Simulation summary

crystal & symmetry & case & functional & remark & result & observed \\
\hline
paraelectric lithium niobate & R$\bar{3}$c & - & DFT-PBE & doubtful: it includes the strain energy of another functional's geometry & energy difference ΔE with respect to the C2/c phase 0.89 meV/atom & - \\
Pb$_2$TlNbO$_6$ & Amm2 & - & DFT-PBEsol & - & calculated E$_{gap}$ 1.32 eV & - \\
CoIrNi$_2$Ge$_4$ & Pm & - & DFT-PBEsol & - & ρ$_{calc}$ 10.01 g/cm3; average nearest-neighbour interatomic distance 2.358 Å; lattice constant a 5.313 Å; b lattice parameter 3.479 Å; c 5.915 Å; lattice angle β of the conventional cell 90.02 degrees & - \\
cadmium telluride & - & -2.4% biaxial strain in the (001) plane & bond-order (force field) & without LO-TO splitting & top zone-centre optical mode 190 cm-1 & unstrained CdTe (F-43m): highest zone-centre phonon = 141 cm⁻¹ (Raman scattering) \\
In$_2$AlP$_3$ & I$\bar{4}$m2 & - & GW (G₀W₀@PBE) & - & calculated E$_{gap}$ 1.79 eV & - \\
wurtzite indium antimonide & P6$_3$mc & +2.4% uniaxial strain along [1-100], other dimensions held & PET-OMat-S (machine-learned potential) & - & minimum optical phonon frequency ω$_{min}$ at the Γ point (imaginary modes negative) 31.14 cm-1 & - \\
CoAgCuAl & I-4m2 & -1% biaxial strain in the (001) plane & DFT-PBEsol & - & lattice constant a 3.623 Å; c 7.886 Å; ρ$_{calc}$ 8.258 g/cm3; average nearest-neighbour interatomic distance 2.562 Å; distance from silver to the closest atom in its first coordination shell 2.562 Å; longest center-to-vertex distance in the Ag coordination polyhedron 2.677 Å & - \\
SnMoSe4 & P-6m2 & on the lattice of SnMoS4 & DFT (LDA) & - & average DOS within approximately ±0.2 eV of the Fermi level 0.406 states/eV per atom & - \\
WMoTe4 & - & sheet, +2.4% biaxial strain in its plane & DFT (r2SCAN) & - & ΔE vs. the undeformed cell 13.90 meV/atom; mean normal membrane stress (tension positive) 2.425 N/m & - \\
Cd$_3$Mg$_3$SSe$_5$ & P3m1 & - & DFT-PBE & without LO-TO splitting & top zone-centre optical mode 348 cm-1 & - \\
TaNbN2 & P-6 & +0.75% shear strain between [11-20] and [1-100] & DFT-PBE & - & average DOS within approximately ±0.4 eV of the Fermi level 0.126 states/eV per atom & - \\
WSeTe & P$\bar{6}$m2 & -1.5% biaxial strain in the (0001) plane & rev-vdW-DF2 & doubtful & electron effective mass m* 0.48 m0 & - \\
Ni7Pd & Fm-3m & - & DFT-PBE & - & atomic volume 11.5 A^3/atom & - \\
CrZrHfN$_3$ & I4mm & on the lattice of CrTiHfN3 & SCAN & - & calculated E$_{gap}$ 0.00 eV & - \\
TiRu2Cu & P4/mmm & - & PET-MAD-S 1.6 (machine-learned potential) & - & single-crystal elastic constant C44 67.69 GPa; Voigt-Reuss-Hill Poisson ratio ν$_{VRH}$ 0.365; speed of sound (longitudinal, polycrystalline) 5.300 km s⁻¹; isotropic aggregate V$_S$ 2.440 km s⁻¹; θ$_D$ from elastic constants 342.1 K & - \\
GaInO$_3$ & R$\bar{3}$ & - & GLLB-SC & - & calculated E$_g$^dir 3.846 eV & GaInO3 (β-Ga2O3 type, C2/m): band gap = 3.3 eV (approximate) \\
InGaAs2 & P3m1 & - & PW91 & - & formation enthalpy -0.27 eV/atom & - \\
Cu$_3$NbP$_2$Cl$_2$ & Fmm2 & at 3 GPa & DFT-PBE & - & lattice constant a 7.000 Å; b lattice parameter 8.227 Å; c 10.82 Å; ρ$_{calc}$ 4.440 g/cm3; average nearest-neighbour interatomic distance 2.272 Å; Nb-site bond length averaged over the 2 nearest neighbours 2.305 Å & - \\
ordered In$_{0.125}$Ga$_{0.375}$Al$_{0.5}$N & Cm & +0.5% uniaxial strain along [001] & DFT (r2SCAN) & - & calculated E$_{gap}$ 2.54 eV & - \\
Lu$_3$VO$_7$ & C222$_1$ & - & PBE+U & - & atomic volume 12.2 A^3/atom & - \\
hafnium nitride & P6$_3$mc & - & DFT (r2SCAN) & doubtful & mean Fermi speed 4.290 10⁵ m/s & - \\
RhNiAl$_2$ & P4/mmm & -3.6% biaxial strain in the (001) plane, other dimensions held & DFT-PBEsol & - & minimum optical phonon frequency ω$_{min}$ at the Γ point (imaginary modes negative) 175.9 cm-1 & - \\
IrNi3Si2 & P-3m1 & - & PET-OMat-S (machine-learned potential) & - & atomic volume 11.6 A^3/atom & - \\
rock salt sodium hydride & - & -1.2% uniaxial strain along [001] & DFT-PBEsol & - & ε(0) 9.3 & - \\
Si$_2$VMo$_2$N$_5$ & R3m & +1.5% uniaxial strain along [0001] & DFT (r2SCAN) & - & average DOS within approximately ±0.2 eV of the Fermi level 0.381 states/eV per atom & - \\
La$_3$Hg & P6$_3$/mmc & - & DFT-PBEsol & - & average DOS within approximately ±0.2 eV of the Fermi level 1.301 states/eV per atom & - \\
BiFeO$_2$S & P4mm & +3% uniaxial strain along [110] & DFT-PBE & - & atomic volume 16.8 A^3/atom & - \\
HfZrSi2O8 & I-4m2 & - & mBJ & doubtful & electron effective mass m* 3.44 m0 & - \\
ordered GeSTe$_{0.5}$Se$_{0.5}$ & - & two-dimensional (2D) nanosheet & DFT (LDA) & - & lattice constant a 3.374 Å; b lattice parameter 6.240 Å; average nearest-neighbour interatomic distance 2.450 Å; thickness between the outermost atoms 3.280 Å; distance from germanium to the closest atom in its first coordination shell 2.349 Å; longest center-to-vertex distance in the Ge coordination polyhedron 2.719 Å & - \\
Pd2NiSn & Pmmn & on the lattice of Ag2NiSn & DFT-PBE & - & calculated E$_{gap}$ 0.00 eV & - \\
δ3-molybdenum mononitride & - & - & r²SCAN+D3(BJ)-ATM & doubtful: the average over energy may be far from the value at the Fermi level itself, and can even change the other way & average DOS within approximately ±0.4 eV of the Fermi level 0.364 states/eV per atom & - \\
ZrGa2-type TiAl$_2$ & - & - & optB88-vdW & - & calculated E$_{gap}$ 0.00 eV & - \\